{"compound": "Al5As4Sb (11-20) surface", "space_group": "R3m", "system": "film 8.2 angstroms in thickness", "method": "revPBE+D3(BJ)", "computed band gap [eV]": 0.96}
{"compound": "SnGeSe2", "space_group": "Pmc21", "system": "sheet, 1 layer", "method": "PET-OMat-S (machine-learned potential)", "remark": "doubtful: it includes the strain energy of another functional's geometry", "formation energy [eV/atom]": -0.29}
{"compound": "MgZnSe2", "space_group": "R3m", "system": "neutral vacant selenium site (next to 3 Mg and 1 Zn), 28-atom simulation cell, with respect to the elemental phases", "method": "DFT (PBEsol)", "formation energy [eV]": 3.48}
{"compound": "disilicon dinitride oxide", "space_group": "Cmc2_1", "method": "RPBE+D3", "computed smallest direct gap [eV]": 5.223}
{"compound": "ZrSnS4", "space_group": "P2/m", "method": "optB88-vdW", "formation energy [eV/atom]": -1.17}
{"compound": "Zr2GaSb", "space_group": "Amm2", "method": "DFT (PBEsol)", "lattice constant a [Å]": 4.010, "lattice constant b [Å]": 3.869, "lattice constant c [Å]": 10.52, "density [g/cm³]": 7.614, "mean distance to the nearest neighbour [Å]": 2.723, "shortest distance between two atoms [Å]": 2.656}
{"compound": "Ge2TeSe", "space_group": "Pmc2_1", "method": "GLLB-SC", "computed smallest direct gap [eV]": 0.826}
{"compound": "ScAlO3", "space_group": "R32", "method": "DFT-LDA", "computed band gap [eV]": 4.34}
{"compound": "SC16 gallium(III) arsenide (110) surface", "system": "film 12.2 angstroms in thickness", "method": "HSE06 hybrid DFT", "computed smallest direct gap [eV]": 0.762, "experiment": "bulk GaAs (F-43m): band gap = 1.42 eV (298 K, direct)"}
{"compound": "Hf2NO", "space_group": "R-3m", "method": "DFT (PBEsol)", "lattice constant a [Å]": 3.204, "lattice constant c [Å]": 15.35, "density [g/cm³]": 14.12, "mean distance to the nearest neighbour [Å]": 2.224, "mean distance from N to its 6 nearest neighbours [Å]": 2.197}
{"compound": "Si3C", "space_group": "P3m1", "system": "neutral carbon self-interstitial, in the silicon-rich limit, using a cell of 36 atoms", "method": "DFT (PBEsol)", "formation energy [eV]": 1.03}
{"compound": "InAl3O6", "space_group": "R3", "system": "Pb substituting for In, 1 in 4", "method": "DFT-LDA", "remark": "doubtful: it includes the strain energy of another functional's geometry", "substitution energy [eV]": 2.93}
{"compound": "cristobalite-type germanium oxide (100) surface", "space_group": "P4_12_12", "system": "film 7.5 angstroms in thickness", "method": "PBEsol+D3(BJ)", "electron affinity [eV]": 4.86}
{"compound": "epsilon-Ag3Sn", "system": "zinc substituting for silver (site 2 of 2), 1 out of 24", "method": "PET-OMat-S (machine-learned potential)", "substitution energy [eV]": 0.13}
{"compound": "B1 lead(II) selenide (001) surface", "system": "film 9.3 angstroms in thickness", "method": "DFT (PBEsol)", "electron affinity [eV]": 3.77, "experiment": "PbSe (Fm-3m): electron affinity = 4.2 eV"}
{"compound": "wurtzite ZnS", "space_group": "P63mc", "system": "(11-20) surface, 7.7 Å film", "method": "CHGNet 0.3.0 (machine-learned potential)", "surface energy [J/m2]": 0.39}
{"compound": "Bi3Sb3Se3Te2S4", "system": "atomically thin sheet", "method": "DFT-LDA", "electron affinity [eV]": 5.16}
{"compound": "Ga4TeS3", "system": "atomically thin sheet", "method": "PW91", "remark": "doubtful", "ionization potential [eV]": 5.76}
{"compound": "Ba2LaNbO6", "space_group": "C2/m", "system": "Cl substituting for O (5-fold site), 16.7% Cl", "method": "DFT (PBEsol)", "lattice constant a [Å]": 10.87, "lattice constant b [Å]": 6.014, "lattice constant c [Å]": 6.146, "mean distance from the doped site to its nearest neighbour [Å]": 2.614, "change in volume per atom [%]": 10.56}
{"compound": "InScAl2O6 (010) surface", "space_group": "P2_1/c", "system": "film 7.7 angstroms in thickness", "method": "DFT-LDA", "electron affinity [eV]": 4.28}
{"compound": "Al3AsSb2 (010) surface", "space_group": "Imm2", "system": "film 6.4 angstroms in thickness", "method": "PBE+D3(BJ)", "ionization potential [eV]": 5.14}
{"compound": "Rb2OsBr6", "space_group": "Fm-3m", "method": "WC", "density of states within about 0.2 eV of the Fermi level [states/eV per atom]": 0.550, "spin polarisation near the Fermi level [%]": -97.01, "largest spin moment on one atom [μB]": 1.295}
{"compound": "LiSe", "space_group": "P6_3/mmc", "method": "r2SCAN meta-GGA", "volume [Å³/atom]": 19.3}
{"compound": "Ga2BAs3", "space_group": "P3m1", "system": "neutral B interstitial, 24-atom cell", "method": "DFT (PBE)", "remark": "doubtful", "net spin moment of the cell [μB]": 0.318, "largest spin moment on one atom [μB]": 0.013}
{"compound": "HfZrTi2O8", "space_group": "P422", "method": "MACE-MPA-0 (machine-learned potential)", "formation energy [eV/atom]": -3.36}
{"compound": "hafnium zirconate", "space_group": "P-4m2", "system": "copper substituting for zirconium, 1 out of 4", "method": "DFT (PBE)", "net spin moment of the cell [μB]": 3, "largest spin moment on one atom [μB]": 0.952}
{"compound": "MgCdTe2 (110) surface", "space_group": "I-42d", "system": "film 9.1 angstroms in thickness", "method": "PBE+D3(BJ)", "remark": "doubtful: it includes the strain energy of another functional's geometry", "surface energy [J/m2]": 0.42}
{"compound": "TiNbGe4", "space_group": "C2", "system": "hafnium substituting for titanium, 1 out of 5", "method": "r2SCAN meta-GGA", "density of states within about 0.4 eV of the Fermi level [states/eV per atom]": 0.466}
{"compound": "In4Se3S", "space_group": "Pm", "method": "r2SCAN+D4", "volume [Å³/atom]": 29.0}
{"compound": "Bi3SbSeSTe4", "system": "neutral Sb-on-Bi antisite (next to 1 Se and 5 Te) in a sheet, 20-atom cell, from the pure elements", "method": "DFT (PBEsol)", "formation energy [eV]": 0.21}
{"compound": "orthorhombic GeS", "space_group": "Pnma", "system": "sheet, 4 layers", "method": "HSE06@PBE", "electron affinity [eV]": 3.34, "experiment": "GeS (Pnma): electron affinity = 4.11 eV (photoemission ionisation energy minus band gap)"}
{"compound": "Ti3Nb2N5", "space_group": "Immm", "system": "(001) surface, 22.8 Å film", "method": "r2SCAN+rVV10", "remark": "doubtful: it includes the strain energy of another functional's geometry", "surface energy [J/m2]": 3.00}